DFT results

HSE06 predicts that CaMnF6 in R-3 (remark: without LO-TO splitting) has an ω_max(Γ) of 653 cm⁻¹.
TASK predicts that PbZn4SeTe4 in R3m, no. 160 has a hole conductivity effective mass (directional harmonic mean) of 0.371 m₀.
PBEsol gives CdSiPBi in I2_12_12_1, no. 24 a heat of formation of 0.10 eV per atom.
mTASK predicts that ordered Cd0.2Zn0.8O in I-4m2, no. 119 has a calculated E_g^dir of 1.513 eV.
r2SCAN predicts that FrBa2F5 in I4/mmm, no. 139 has a conduction-band effective mass of 0.46 m₀.
When AlPS4 (P222) is measured, the volume is 23.99 Å³/atom (diffraction). r2SCAN+D4 gives AlPS4 in I-4, no. 82 a V/N of 22.1 Å³/atom.
LDA predicts that AgHgPTe4 in Pc, no. 7 has a calculated E_g^dir of 0.354 eV.
MACE-MPA-0 (machine-learned potential) predicts that IrGe in P2_13, no. 198 has a bulk modulus B_0 of 214 GPa.
HSE06 predicts that Y2Ga2AlN5 in R3m (remark: without LO-TO splitting) has an ω_max(Γ) of 774 cm⁻¹.
mBJ gives PdTl2F6 in Fm-3m, no. 225 (-0.75% uniaxial strain along [110]) a calculated band-gap energy of 2.44 eV.
r2SCAN gives Cr4Ru in I4/m, no. 87 (+2% biaxial strain in the (001) plane, other dimensions held) a lowest zone-center optical phonon frequency (negative if imaginary) of 160.3 cm⁻¹.
r2SCAN gives InGaB2Sb4 in Amm2 a V/N of 24.6 Å³/atom.